Calculations on orthorhombic Sc6Ga2AlInN10 in Amm2 with HSE03 yield a calculated band gap of 1.1 eV.
Calculations on a (100) slab of tetragonal Cd3SSe2 in I-4m2 (6.5 Å film) with HSE06@PBE yield a calculated band gap of 2.3 eV.
Calculations on trigonal MgI2O6 in P3 with HSEsol yield a calculated band gap of 4.1 eV.
With HSEsol, we obtain for Na2NbSbO6 in R3 a calculated band gap of 4.2 eV.
Calculations on a (0001) slab of hexagonal tripotassium phosphide in P63/mmc (20.3 Å film) with HSE06@PBE yield a calculated band gap of 0.8 eV.
Calculations on rhombohedral PbAl2SnO6 in R3 with DFT-HSE06 yield a calculated band gap of 2.5 eV.
With DFT-PBE, we obtain for a (100) slab of orthorhombic WIrO4 in Cmmm (6.6 Å film) a calculated band gap of 0.0 eV.
With DFT-HSE06, we obtain for monoclinic Bi2Sb2SeSTe4 in Cm a calculated band gap of 0.8 eV.
Calculations on a (100) thin film of titanium(IV) oxide (about 9 Å thick) with DFT-PBE yield a calculated band gap of 2.4 eV.
With DFT-HSE06, we obtain for rhombohedral LuInScAlO6 in R3 a calculated band gap of 5.3 eV.
Calculations on a (110) slab of zinc-blende indium monophosphide in F-43m (4.2 Å film) with PBEsol+D3(BJ) yield a calculated band gap of 1.8 eV. As measured, bulk InP (F-43m) has a band gap of 1.35 eV (300 K).
Calculations on a (100) slab of monoclinic In6Sn in C2/m (11.2 Å film) with revPBE yield a calculated band gap of 0.0 eV.
With DFT-PBE, we obtain for orthorhombic HfTiGe2O8 in Immm a calculated band gap of 1.4 eV.
Calculations on a two-dimensional (2D) nanosheet of orthorhombic carbon in Fmmm (3 layers) with DFT-HSE06 yield a calculated band gap of 0.0 eV. Measurements on C (graphene) find a band gap of 0.5 eV (monolayer, film, epitaxial layer periodically bonded to SiC substrate, grown at 1360 C; not free-standing graphene, angle-resolved photoemission).
With DFT-PBEsol, we obtain for a (100) slab of beta-AlGaO3 in C2/m (5.9 Å film) a calculated band gap of 2.9 eV. When AlGaO3 (alloy, R-3c) is measured, the band gap is 6.45 eV (film, XPS energy-loss onset).
Calculations on monoclinic AuAsO4 in C2/c with HSE06@PBE yield a calculated band gap of 3.6 eV.
With HSE06@PBE, we obtain for monoclinic BiSb3Se2TeS3 in Cm a calculated band gap of 0.4 eV.
Calculations on rock-salt manganous oxide in Fm-3m with vdW-DF-C09 (remark: not the ground state) yield a calculated band gap of 0.0 eV. As measured, it has a band gap of 3.9 eV.
Calculations on monoclinic Cd4SeTe3 in Cm with HSE06@PBE yield a calculated band gap of 1.0 eV.
Calculations on tetragonal ScAlN2 in P4/mmm with DFT (LDA) yield a calculated band gap of 0.6 eV.
Calculations on Ge4Bi3SbTe10 in Pm with PBE0 (remark: doubtful) yield a calculated band gap of 1.4 eV.
Calculations on trigonal Al2GaF9 in P-3m1 with AM05 yield a calculated band gap of 6.2 eV.
With WC, we obtain for a (111) slab of L12 PtNi3 (4.2 Å film) a calculated band gap of 0.0 eV.
Calculations on a two-dimensional (2D) nanosheet of tetragonal Ge2CO2 in I-4m2 (5 layers) with HSE06@PBE yield a calculated band gap of 2.8 eV.